Simulation summary

trigonal Sc<sub>2</sub>InAlN<sub>4</sub> (P3m1, no. 156) / PBEsol / average volume per atom 13.5 A^3/atom
hexagonal NiHI (P6<sub>3</sub>/mmc, no. 194) / PBEsol / average volume per atom 17.1 A^3/atom
CuPt-ordered In<sub>2</sub>PAs (R3m, no. 160) / SevenNet-l3i5 (machine-learned potential) / average volume per atom 28.0 A^3/atom
monoclinic SnSi<sub>3</sub>O<sub>8</sub> (P2/m, no. 10), -1.5% uniaxial strain along [001] / r2SCAN / average volume per atom 8.8 A^3/atom
hexagonal Zr<sub>3</sub>Al<sub>3</sub>C<sub>5</sub> (P6<sub>3</sub>/mmc, no. 194), +1% uniaxial strain along [0001] / SevenNet-l3i5 (machine-learned potential) / average volume per atom 12.4 A^3/atom
tetragonal niobium pentachloride (NbCl<sub>5</sub>) (I4/m, no. 87) / PBE+D3(BJ) / average volume per atom 26.6 A^3/atom; vs experiment: NbCl5 (C2/m): volume = 26.88 Å³/atom (diffraction)
tetragonal bismuth ferrite / LDA / average volume per atom 12.6 A^3/atom; vs experiment: BiFeO3 (R3c): volume = 12.48 Å³/atom (diffraction)
tetragonal Cd<sub>3</sub>Sn<sub>2</sub>ZnO<sub>6</sub> (P4mm, no. 99) / rVV10 / average volume per atom 16.6 A^3/atom
Rb (Im-3m) / PET-OMat-S (machine-learned potential) / average volume per atom 90.2 A^3/atom; vs experiment: volume = 88.23 Å³/atom (77 K, diffraction)
TiCl2 (P-3m1) / LDA+U / average volume per atom 18.1 A^3/atom
trigonal PbZn<sub>5</sub>S<sub>6</sub> (P3m1, no. 156) / PBE / average volume per atom 22.1 A^3/atom
monoclinic TiTa<sub>4</sub>VC<sub>4</sub> (C2/m, no. 12), -1% biaxial strain in the (001) plane / PET-OMat-S (machine-learned potential) / average volume per atom 12.1 A^3/atom
LaPd3Se4 (Pm-3n), +1.5% biaxial strain in the (110) plane / PET-MAD-S 1.6 (machine-learned potential) / average volume per atom 22.3 A^3/atom
hexagonal Co<sub>5</sub>B<sub>2</sub>Si<sub>2</sub> (P6<sub>3</sub>/mmc, no. 194) / PBE / average volume per atom 10.4 A^3/atom
rhombohedral Cd<sub>2</sub>SeTe (R3m, no. 160) / MACE-MPA-0 (machine-learned potential) / average volume per atom 33.4 A^3/atom
cubic germanium telluride (Fm-3m, no. 225) / r2SCAN / average volume per atom 26.7 A^3/atom; vs experiment: volume = 27.27 Å³/atom (diffraction)
trigonal In<sub>2</sub>AlAsSb<sub>2</sub> (P3m1, no. 156) / r2SCAN / average volume per atom 31.0 A^3/atom
NdFeO3 (Pm-3m), at 5 GPa / PET-OMat-S (machine-learned potential) (remark: not the ground state) / average volume per atom 11.1 A^3/atom; vs experiment: NdFeO3 (Pnma) at ambient pressure: volume = 11.82 Å³/atom (293 K, diffraction)
monoclinic SnSi<sub>5</sub>C<sub>2</sub>Ge<sub>4</sub> (Cm, no. 8), +1.6% uniaxial strain along [100] / SCAN / average volume per atom 18.3 A^3/atom
MoNi2Cu (P-6m2) / PBE / average volume per atom 12.6 A^3/atom
monoclinic Pb<sub>4</sub>S<sub>2</sub>SeTe (Pm, no. 6), +2.25% biaxial strain in the (100) plane / r2SCAN+rVV10 / average volume per atom 29.9 A^3/atom
monoclinic In<sub>2</sub>BAlN<sub>4</sub> (Pm, no. 6) / PBEsol / average volume per atom 11.7 A^3/atom
rhombohedral Al<sub>4</sub>PbSi (R3m, no. 160) / MACE-MPA-0 (machine-learned potential) (remark: doubtful: it relaxed to a cell whose proportions differ from the given one's by over 8%) / average volume per atom 21.0 A^3/atom
aluminum nitride (AlN), -1.2% uniaxial strain along [0001] / MEAM (force field) / average volume per atom 10.4 A^3/atom; vs experiment: unstrained AlN (P63mc): volume = 10.43 Å³/atom (diffraction)